Calculated properties

According to GGA-PBE, B27-TiB has a volume of 10.7 Å³/atom. When it is measured, the volume is 10.67 Å³/atom (diffraction). At the PET-OMat-S (machine-learned potential) level, trigonal LaAl2As2 in No. 164 shows a volume of 22.9 Å³/atom. According to r2SCAN+D3(BJ), rock-salt AgCl in No. 225 has a volume of 20.8 Å³/atom. In the lab, AgCl (Fm-3m) shows a volume of 21.33 Å³/atom (diffraction). According to MACE-MPA-0 (machine-learned potential), trigonal AgAlS2 in No. 156 (under uniaxial strain of +0.75% in the [0001] direction) has a volume of 18.9 Å³/atom. Measurements on unstrained AgAlS2 (P3m1) find a volume of 18.14 Å³/atom (diffraction). According to GGA-PBE, tetragonal TaMo3 in No. 123 has a volume of 16.3 Å³/atom. At the GGA-PBEsol level, cubic ordered K1.25Na0.75S in No. 215 shows a volume of 29.5 Å³/atom. According to PW91, layered LiRhO2 in No. 166 has a volume of 9.8 Å³/atom. At the AM05 level, ScBr3 in Pm-3m shows a volume of 36.3 Å³/atom. According to GGA-PBEsol, MgZn2O3 in I-4m2 (-1% biaxial strain in the (100) plane) has a volume of 11.7 Å³/atom. According to GGA-PBE, B1 ZnO has a volume of 10.1 Å³/atom. In experiments on ZnO (P63mc), the volume is 11.80 Å³/atom (diffraction). According to r²SCAN, hcp Mg has a volume of 22.6 Å³/atom. When it is measured, the volume is 23.24 Å³/atom (diffraction). According to GGA-PBEsol, tetragonal BaO2 in No. 139 (biaxially strained by -2.4% in the (001) plane) has a volume of 15.5 Å³/atom. Experiment gives unstrained BaO2 (I4/mmm) a volume of 16.33 Å³/atom (diffraction). At the DFT-LDA level, C15 LaIr2 shows a volume of 18.2 Å³/atom. As measured, LaIr2 (Fd-3m) has a volume of 18.92 Å³/atom (diffraction). At the PET-OMat-S (machine-learned potential) level, tetragonal LaIrSi3 in No. 107 shows a volume of 18.3 Å³/atom. As measured, LaIrSi3 (I4mm) has a volume of 18.04 Å³/atom (diffraction). According to GGA-PBE, galena (PbS) in Fm-3m has a volume of 27.0 Å³/atom. In the lab, it shows a volume of 25.98 Å³/atom (200 K, diffraction). According to PET-MAD-S 1.6 (machine-learned potential), trigonal W4Al2CN in No. 164 has a volume of 12.8 Å³/atom. At the PET-OMAD-S (machine-learned potential) level, cubic InB3P4 in No. 215 shows a volume of 14.6 Å³/atom. At the MACE-MPA-0 (machine-learned potential) level, anatase-type SnO2 shows a volume of 14.1 Å³/atom. Experimentally, SnO2 (P42/mnm) has a volume of 11.92 Å³/atom (diffraction). According to DFT-LDA, half-Heusler TiNiSb has a volume of 16.3 Å³/atom. As measured, it has a volume of 16.92 Å³/atom (diffraction). According to GGA-PBEsol, cubic AgRh3 in No. 221 has a volume of 14.2 Å³/atom. According to GGA-PBEsol, cubic TiNb3C4 in No. 221 has a volume of 10.8 Å³/atom. According to MACE-MPA-0 (machine-learned potential), HfZr2CN2 in I4mm has a volume of 12.2 Å³/atom. According to Stillinger-Weber (force field), zinc-blende CdS in No. 216 (biaxially strained by -2.4% in the (001) plane) has a volume of 24.0 Å³/atom. In the lab, unstrained CdS (F-43m) shows a volume of 24.81 Å³/atom (diffraction). According to GGA-PBEsol, MoAlB MAB phase has a volume of 11.5 Å³/atom. When MoAlB (Cmcm) is measured, the volume is 11.61 Å³/atom (diffraction). At the GGA-PBE level, NaCl-type LiH (at a pressure of 20 GPa) shows a volume of 5.9 Å³/atom. Experiment gives LiH (Fm-3m) at ambient pressure a volume of 8.45 Å³/atom (diffraction). At the optB88-vdW level, tetragonal AgLi in No. 141 shows a volume of 16.2 Å³/atom. In experiments on AgLi (Pm-3m), the volume is 15.90 Å³/atom (diffraction). According to PET-OMAD-S (machine-learned potential), rhombohedral Ca2N in No. 166 (biaxially strained by +1.5% in the (0001) plane) has a volume of 25.5 Å³/atom. In experiments on unstrained Ca2N (R-3m), the volume is 24.02 Å³/atom (298 K, diffraction). At the GGA-PBEsol level, tetragonal In2GaP2As in No. 119 shows a volume of 24.4 Å³/atom. At the GGA-PBEsol level, tetragonal Ru2AlSi in No. 123 (superlattice with 2/2 periodicity) shows a volume of 12.7 Å³/atom. According to PET-OMat-S (machine-learned potential), tetragonal In2BAsSb2 in No. 119 has a volume of 27.6 Å³/atom. According to GGA-PBE, tetragonal TiRhAl2 in No. 123 has a volume of 15.0 Å³/atom. According to r²SCAN, WSi in Pm-3m has a volume of 14.0 Å³/atom.